Crystal  Symmetry  Case  experiment  Theory  Remark  Volume [Å³/atom]
ZnS  P3m1  -2.4% biaxial strain in the (0001) plane  unstrained ZnS (4-layer polytype, P63mc): volume = 19.81 Å³/atom (diffraction)  DFT (r2SCAN)  -  18.9
Ag3 Cu1 Ni2 Sn2  Pm  -  -  DFT (PBEsol)  -  15.5
Ge4 Ta1 Ti1  F222  -  -  DFT (r2SCAN)  -  16.0
Cu2 La1 Sb4 Y1  P4mm  +2.4% [100] uniaxial strain  -  DFT (r2SCAN)  -  24.2
Al4 Au4 Ba1 Zr1  P4mm  8 GPa  -  DFT (PBE)  -  19.2
Pd5InSn  R3m  -  -  DFT (PBE)  -  17.9
O9 Pb2 Sn1 Zr3  P4/mmm  -  -  DFT (PBE)  -  14.6
ordered Ga₃.₅Al₀.₅NAs₃  R3m  -  -  DFT (PBE)  -  20.4
Al2 Ga1 N4 Y1  C2/m  +1% [100] uniaxial strain  -  DFT (PBEsol)  -  10.2
Al₂S₃ (dialuminum trisulfide)  R-3c  (0001) biaxial strain, ε = +3%  -  PET-MAD-S 1.6 (machine-learned potential)  -  18.0
ordered RuGe₀.₂₅Si₀.₇₅  R3  (11-20) biaxial strain, ε = +4.5%  -  DFT (PBE)  -  14.4
La1 Li1 O6 Ta2  P4/mmm  -  -  DFT (PBEsol)  -  12.7
Ga7 P3 Sb4  R3m  -  -  PET-OMat-S (machine-learned potential)  -  26.0
YInN2  P4/nmm  -  -  MACE-MPA-0+D3(BJ) (machine-learned potential)  -  13.7
ordered CuGa₀.₅Al₀.₅O₂  C2/m  -  -  PET-OMat-S (machine-learned potential)  -  10.8
TiTa5Ru6  P2/m  -3% biaxial strain in the (010) plane  -  MACE-MPA-0 (machine-learned potential)  -  15.4
rhombohedral lithium metaniobate  R3c  -  volume = 10.62 Å³/atom (293 K, diffraction)  MACE-MPA-0 (machine-learned potential)  -  11.2
Ca2FeH6  Fm-3m  -  -  DFT (PBEsol)  -  9.2
SrTiO3  Amm2  -  SrTiO3 (Pm-3m): volume = 11.91 Å³/atom (diffraction)  rigid-ion Morse (force field)  doubtful  12.1
Nb1 Ru3 Ta1 Ti1  Pmm2  2 GPa  -  SevenNet-l3i5 (machine-learned potential)  -  15.6
simple cubic elemental tin  -  -  Sn (I41/amd): volume = 27.06 Å³/atom (298 K, diffraction)  DFT (PBEsol)  -  27.7
Al1 Br6 K2 Tl1  Fm-3m  -  -  DFT (PBEsol)  -  34.2
Au1 Cu1 Pd1 Sn1  Pmm2  (100) biaxial strain, ε = -3.6%  -  MACE-MPA-0 (machine-learned potential)  -  16.4
Cd1 Pb1 Te2  R-3m  (11-20) biaxial strain, ε = +0.5%  -  DFT (PBEsol)  -  30.0